Computed values

r2SCAN gives Y2RhZn (No. 11) a V/N of 22.3 Å3/atom.
the study of doping limits (r2SCAN, against HSE06's band edges) predicts that Zn5Se4S (No. 160) has an n-type doping limit below the conduction band minimum of -0.10 eV and a p-type pinning energy relative to the VBM of -0.50 eV.
r2SCAN gives DyBi2O4Br (No. 123) (remark: 4f moments left out) a magnetization M of 0.00 μ_B/atom.
Experiment gives LaCuOTe (P4/nmm) a band gap of 2.31 eV (298 K, bulk sample). r2SCAN gives LaCuOTe (No. 129) a computed VBM–CBM gap of 1.48 eV.
DD-RSH-CAM with spin-orbit coupling gives Mg2Ga2SeS4 (No. 164) a computed VBM–CBM gap of 1.73 eV.
r2SCAN predicts that Nb2WMo (Immm) has an enthalpy of formation of -0.06 eV atom⁻¹.
r2SCAN+rVV10 gives Li5Hg2Sn (No. 139) a modulus of rigidity (G) of 24 GPa and a modulus of elasticity of 58 GPa.
r2SCAN gives Sc5Ir4Si10 (No. 127) a magnetization M of 0.00 μ_B/atom.
r2SCAN+rVV10 gives ZrTeS (No. 164) a modulus of rigidity (G) of 21 GPa and a modulus of elasticity of 52 GPa.
Experiment gives AlAs (F-43m) a volume of 22.67 Å³/atom (diffraction). r2SCAN+rVV10 gives zinc-blende AlAs (F-43m) (no spin) a V/N of 22.7 Å3/atom.
r2SCAN gives the (110) surface of Zr4Co7Ga6 (Im-3m) a γ_surf of 1.92 J/m^2.
HSE06 predicts that LiVN2 (No. 33) has a computed smallest valence-to-conduction band separation at the same k-point of 2.68 eV.
r2SCAN gives Hf2ZrSb (Cmcm) a V/N of 22.5 Å3/atom.
r2SCAN predicts that ZrTi5N4(11-2) (No. 12) has an E_vac − EF of 3.19 eV.
r2SCAN gives Ba2SnS4 (No. 14) an electronic part of the relative permittivity at the r²SCAN level of 4.95.
r2SCAN predicts that ZrCuCd (Cmcm) (remark: the magnetic order is undecided) has a highest magnetic moment on any atom of 0.28 Bohr magnetons, a saturation magnetic polarisation Js of 0.00 T, an absolute spin polarisation at the Fermi level of 0.00 % and an E(lowest non-FM order) − E(FM) of -1 meV per magnetic atom.
As measured, SrSb2O6 (P-31m) has a band gap of 5.0 eV (powder, optical). DD-r2SCANH with spin-orbit coupling predicts that PbSb2O6-type SrSb2O6 has a computed VBM–CBM gap of 6.62 eV.
HSE06 predicts that Ag8Zn3Sc4ZrF28 (No. 1) has a computed smallest valence-to-conduction band separation at the same k-point of 3.27 eV.
r2SCAN gives Cu19Sn16(11-1) (No. 1) a γ_surf of 0.84 J/m^2.
r2SCAN predicts that Au2Ge (No. 65) has an enthalpy of formation of 0.15 eV atom⁻¹.
r2SCAN+rVV10 predicts that Na3ScBr6 (No. 163) has a ρ of 3.40 g/cm³, a formation energy ΔEcp relative to the most competing phases of 13 meV/atom and an atomisation energy per atom of 3.50 eV atom⁻¹.
r2SCAN predicts that the (10-10) surface of Pd7B3 (P63mc) (remark: on (10−10), next to Pd) has a DFT-r2SCAN reaction barrier for H2O dissociation from the adsorbed molecular precursor of 1.17 eV, a r2SCAN E_act for surface dissociation of H2O (gas-phase initial state) of 0.66 eV and an ETS for H2O dissociation in r2SCAN of 0.658 eV.
r2SCAN+U gives NiO(OH) (No. 8) an O vacancy formation energy E_vac at the surface of 0.45 eV.
r2SCAN predicts that HfSn3O8 (No. 3) has a V/N of 12.0 Å3/atom.